Computed values

At the DFT (PBEsol) level, normal spinel Al2MgO4 (at 4.5 GPa) shows a lowest Γ-point phonon frequency excluding acoustic modes (imaginary reported as negative) of 254.8 cm-1, an isotropic average of the lattice thermal conductivity tensor at 300 K of 39.55 W/(m K) and a Tr(κ_L)/3 at 300 K with zero isotopic mass variance of 40.07 W/(m K). Measurements on Al2MgO4 (spinel, Fd-3m) at ambient pressure find a thermal conductivity of 14.6 W/(m K) (298 K).
At the DFT (PBE) level, fluorite-type NiSi2 shows a N(E) within ~0.4 eV of E_F of 0.270 states/eV per atom.
According to DFT-LDA, rock-salt CdO (biaxially strained by +0.75% in the (111) plane) (remark: doubtful) has a N(E) within ~0.2 eV of E_F of 0.046 states/eV per atom.
According to PET-MAD-S 1.6+D3(BJ) (machine-learned potential), AsB3N2 [I-4m2] (uniaxial strain ∥ [100]: -2%) has an isotropic average of the lattice thermal conductivity tensor at 300 K of 42.78 W/(m K), a lattice thermal conductivity κ_⊥ (normal to c) at 300 K of 54.27 W/(m K) and a Tr(κ_L)/3 at 300 K with zero isotopic mass variance of 44.43 W/(m K).
According to DFT (PBEsol), rock-salt MgS (biaxially strained by +1% in the (001) plane) has a m_e* of 0.35 m_0.
At the DFT (PBEsol) level, Al2C2HfW3 [P3m1] shows a formation energy per atom of -0.23 eV/atom.
At the CHGNet 0.3.0 (machine-learned potential) level, hexagonal B2Mg shows an average volume per atom of 9.6 Å^3/atom. In the lab, it shows a volume of 9.68 Å³/atom (diffraction).
At the DFT (PBE) level, diamond-cubic Ge [Fd-3m] (at 3 GPa) shows an average volume per atom of 22.9 Å^3/atom. Experimentally, Ge (Fd-3m) at ambient pressure has a volume of 22.63 Å³/atom (298 K, diffraction).
According to r2SCAN meta-GGA, wurtzite SZn [P6_3mc] (uniaxial strain ∥ [0001]: -3%) has a directionally averaged hole effective mass (harmonic mean) of 0.454 m_0. Experiment gives unstrained SZn (P63mc) a hole mass of 0.49 m_e (in the basal plane, top).
At the r2SCAN meta-GGA level, AgCuAl [F-43m] shows an intrinsic resistivity at 300 K of 6.3 uOhm cm.
At the r2SCAN meta-GGA level, IrRu [P-3m1] shows a N(E) within ~0.2 eV of E_F of 0.813 states/eV per atom and a Fermi velocity averaged over the Fermi surface of 5.607 10⁵ m/s.
At the GFN1-xTB (tight binding) level, zinc-blende AlAs [F-43m] (-0.75% biaxial strain in the (110) plane) (remark: without LO-TO splitting) shows an ω_max(Γ) of 345 cm-1. When unstrained AlAs (zinc blende, F-43m) is measured, the highest zone-centre phonon is 363 cm⁻¹ (Raman).
At the PBE+D3(BJ) level, zinc-blende GaP [F-43m] (-2.4% biaxial strain in the (001) plane) shows a directionally averaged hole effective mass (harmonic mean) of 0.213 m_0, an elastic strain energy of 10.41 meV/atom and a half-trace of the in-plane stress tensor (compression negative) of -3.617 GPa. As measured, unstrained GaP (zincblende, F-43m) has a hole mass of 0.5 m_e (300 K).
At the PBE+D3(BJ) level, gray antimony (Sb) (at 2 GPa) shows an average volume per atom of 29.2 Å^3/atom. Experimentally, Sb (R-3m) at ambient pressure has a volume of 29.99 Å³/atom (78 K, diffraction).
According to SevenNet-l3i5 (machine-learned potential), Na2BeO2 [I4/mmm] has a compression modulus of 48 GPa.
At the DFT (PBE) level, NaCl-type CsH shows a calculated lowest direct bandgap of 2.360 eV. Measurements on it find a band gap of 4.4 eV (at zero pressure).
According to r2SCAN meta-GGA, HfZrC2 [P-6m2] has an average volume per atom of 15.1 Å^3/atom.
According to DFT (PBEsol), AlN2Y [P3m1] (remark: without LO-TO splitting) has an ω_max(Γ) of 705 cm-1.
According to DFT (PBE), clausthalite (PbSe) (biaxially strained by +2.25% in the (001) plane) has an average volume per atom of 31.5 Å^3/atom. In the lab, unstrained PbSe (Fm-3m) shows a volume of 28.71 Å³/atom (diffraction).
At the r2SCAN+rVV10 level, AlN3ScY [P3m1] (remark: doubtful: it includes the strain energy of another functional's geometry) shows a formation energy per atom of -1.80 eV/atom.
At the r2SCAN+rVV10 level, Ir3Nb [Pm-3m] shows an average volume per atom of 14.9 Å^3/atom. In the lab, Ir3Nb (Pm-3m) shows a volume of 14.75 Å³/atom (diffraction).
At the DFT (PBEsol) level, Si2TaTi [P4/mmm] shows an elastic stiffness coefficient c13 of 44.50 GPa, an elastic stiffness coefficient c33 of 359.0 GPa, an elastic stiffness coefficient c44 of 17.25 GPa, a free-carrier plasma energy averaged over all directions of 4.424 eV, a basal-plane Drude plasma energy ħω_p of 4.350 eV and a Drude plasma frequency for light polarized along c of 4.570 eV.
According to HSE06@PBE, Al2GaPSb2 [P3m1] has a calculated energy gap of 0.72 eV.
At the DFT (PBEsol) level, ordered Na0.75Li0.25H [Pm-3m] shows an average volume per atom of 12.5 Å^3/atom.